Calculated properties

According to DFT-HSE06, the (010) facet of monoclinic La3LuO6 in Cm, no. 8 (7.7 Å slab) has an electron affinity of 1.04 eV. According to PBE+D3, the (110) facet of aluminum arsenide (10.1 Å slab) has an electron affinity of 4.57 eV. When AlAs (zincblende, F-43m) is measured, the electron affinity is 3.5 eV (298 K). According to DFT (LDA), an isolated sheet of monoclinic SnSSe in P21/m, no. 11 (2 layers thick) has an electron affinity of 5.57 eV. According to DFT-HSE06, an isolated sheet of boron nitride has an electron affinity of 1.00 eV. At the DFT-PBE level, the (10-10) surface of wurtzite GaN in P63mc (11.0 Å film) shows an electron affinity of 3.98 eV. Measurements on it find an electron affinity of 4.06 eV ((10-10) face, scanning tunnelling spectroscopy in vacuum). At the DFT (LDA) level, the (010) facet of orthorhombic GaBO2S in Ima2, no. 46 (18.0 Å slab) shows an electron affinity of 5.35 eV. According to DFT-PBEsol, the (11-20) facet of rhombohedral ordered Ga0.5Al0.5N in R3m, no. 160 (7.8 Å slab) has an electron affinity of 3.76 eV. At the DFT (LDA) level, the (010) facet of orthorhombic PZT 50/50 in Amm2, no. 38 (16.0 Å slab) shows an electron affinity of 3.44 eV.